Computed values

crystal & symmetry & theory & remark & result & experimental value \\
\hline
cubic perovskite NaSbO₃ & - & r2SCAN meta-GGA & without LO-TO splitting & highest zone-center phonon frequency 785 cm-1 & - \\
Wadsley–Roth Nb₉O₂₁(PO₄) & I4̄, No. 82 & r2SCAN, of the electrons alone, at long wavelengths & - & refractive index 2.233; birefringence 0.029 & - \\
trigonal AcAlSiH & P3m1, No. 156 & r2SCAN meta-GGA & - & formation energy -0.6 eV/atom & - \\
rhombohedral CsSnF₃ & R3m, No. 160 & r2SCAN meta-GGA & - & volume 23 Å³/atom & CsSnF3 (P21/c): volume 22.72 Å³/atom (296 K, diffraction) \\
tetragonal Ba₃Au₂ & P4/mbm, No. 127 & linear response in PBEsol & - & electron-phonon coupling λ 0.26 & - \\
monoclinic LiPb₂InSe₄ & C2/m, No. 12 & r2SCAN meta-GGA & - & electronic permittivity 11.43 & - \\
tetragonal SrIrN & P4/mmm, No. 123 & r2SCAN+rVV10 & - & volume 19 Å³/atom & - \\
W2O3(BO3)2 & Pba2 & r2SCAN meta-GGA & - & volume 15 Å³/atom & - \\